{"compound": "Nb2MoO8", "space_group": "Cmm2", "method": "GLLB-SC", "computed direct band gap [eV]": 3.238}
{"compound": "K2NiH4", "space_group": "I4/mmm", "system": "+1.5% shear deformation between [001] and [100]", "method": "DFT (PBEsol)", "computed direct band gap [eV]": 1.432}
{"compound": "Hg2Mg5S7", "space_group": "I-4m2", "method": "HLE17", "computed direct band gap [eV]": 1.956}
{"compound": "AgAlSiO4", "space_group": "I-4", "system": "on the lattice of AgAlGeO4", "method": "HSE06 hybrid DFT", "computed direct band gap [eV]": 3.270}
{"compound": "Ba2Sc2O5", "space_group": "Pbam", "method": "HSE06 hybrid DFT", "computed direct band gap [eV]": 4.368, "median energy of optical transitions [eV]": 10.12}
{"compound": "PbMg2S3", "space_group": "P3m1", "method": "HSE06 hybrid DFT", "computed direct band gap [eV]": 2.368}
{"compound": "Mg3Hg2Zn3S8", "space_group": "P3m1", "system": "lattice parameters set to Cd3Hg2Zn3S8 values", "method": "BEEF-vdW", "computed direct band gap [eV]": 1.064}
{"compound": "CaSb2O4", "space_group": "I4/mmm", "method": "SCAN", "computed direct band gap [eV]": 1.692}
{"compound": "Sr4ZnCdSi4O2S12", "space_group": "P-4", "system": "+3% strain applied along the [100] axis", "method": "r2SCAN+D3(BJ)-ATM", "computed direct band gap [eV]": 3.799}
{"compound": "SrCaMg4O6", "space_group": "C2/m", "system": "+0.5% (001) biaxial strain", "method": "TASK", "computed direct band gap [eV]": 5.399}
{"compound": "InGa2BAs4", "space_group": "P-4m2", "method": "LAK", "computed direct band gap [eV]": 0.797}
{"compound": "CSe", "space_group": "Pnma", "system": "1 GPa", "method": "MS-PBEl", "computed direct band gap [eV]": 2.796}
{"compound": "C2N2Se", "space_group": "Pbca", "system": "lattice parameters set to C2N2S values", "method": "HSE06+D3(BJ)", "computed direct band gap [eV]": 4.506, "harmonic mean of the directional hole effective masses [m₀]": 1.682}
{"compound": "BaSrZr2O6", "space_group": "P4/mmm", "method": "MS2", "computed direct band gap [eV]": 3.888}
{"compound": "ZrHf2Se6", "space_group": "P-31m", "method": "HSE06+D3(BJ)", "computed direct band gap [eV]": 1.978}
{"compound": "WSnO4", "space_group": "Pnna", "system": "+2.4% shear strain between [010] and [001]", "lab value": "unstrained WSnO4 (β, P213): optical gap = 2.91 eV (powder, microcubes)", "method": "HSE06 hybrid DFT", "remark": "doubtful: the differences between the cells may be largely numerical noise or rounding", "computed direct band gap [eV]": 2.207}
{"compound": "Ge6H12N3OP", "space_group": "R3m", "method": "r2SCAN+D3(BJ)", "computed direct band gap [eV]": 2.925}
{"compound": "antiperovskite Sr3GeO", "space_group": "Pnma", "system": "4 GPa", "method": "MN12-SX", "computed direct band gap [eV]": 0.671, "median energy of optical transitions [eV]": 2.841}
{"compound": "B1 rubidium fluoride", "system": "-2% strain applied along the [110] axis", "lab value": "unstrained RbF (Fm-3m): band gap = 10.4 eV", "method": "GW (G0W0@PBEsol)", "computed direct band gap [eV]": 9.206}
{"compound": "CsRb2CdF5", "space_group": "Immm", "method": "r2SCAN0", "computed direct band gap [eV]": 7.591}
{"compound": "Li2HfF6 (lithium hexafluorohafnate)", "space_group": "P-31m", "method": "evGW0@r2SCAN", "computed direct band gap [eV]": 12.67}
{"compound": "SrGaSiH", "space_group": "P3m1", "system": "+1.2% (10-10) biaxial strain", "method": "evGW0@r2SCAN", "computed direct band gap [eV]": 1.766}
{"compound": "CsNaGeF6", "space_group": "P312", "method": "HSE06 hybrid DFT", "computed direct band gap [eV]": 8.312}
{"compound": "B4NP2As", "space_group": "P3m1", "method": "HSE06 hybrid DFT", "computed direct band gap [eV]": 0.597, "harmonic mean of the directional hole effective masses [m₀]": 0.298}
{"compound": "Ca3MgZn2N2As2", "space_group": "Pm", "system": "lattice parameters set to Ca3CdZn2N2As2 values", "method": "GLLB-SC", "computed direct band gap [eV]": 1.364}
{"compound": "Ag3VO4", "space_group": "Imm2", "method": "rMGGAC", "computed direct band gap [eV]": 1.134}
{"compound": "rutile germania", "space_group": "P42/mnm", "lab value": "band gap = 4.68 eV (rutile, 10 K, optical absorption)", "method": "DFT-LDA", "computed direct band gap [eV]": 1.553}
{"compound": "CS2", "space_group": "Pbcn", "method": "MGGAC", "computed direct band gap [eV]": 3.778}
{"compound": "wurtzite cadmium sulphide", "space_group": "P63mc", "lab value": "band gap = 2.4 eV (bulk)", "method": "LDA (VWN)", "computed direct band gap [eV]": 0.937}
{"compound": "SbInF6", "space_group": "R-3", "system": "-0.75% (0001) biaxial strain", "method": "DFT (PBEsol)", "computed direct band gap [eV]": 3.352}
{"compound": "YScCu2O2Se2", "space_group": "P4mm", "method": "LAK", "computed direct band gap [eV]": 1.889}
{"compound": "Sn2GeS3", "space_group": "C2/c", "system": "lattice parameters set to Sn2GeSe3 values", "method": "HSE06 hybrid DFT", "computed direct band gap [eV]": 0.470}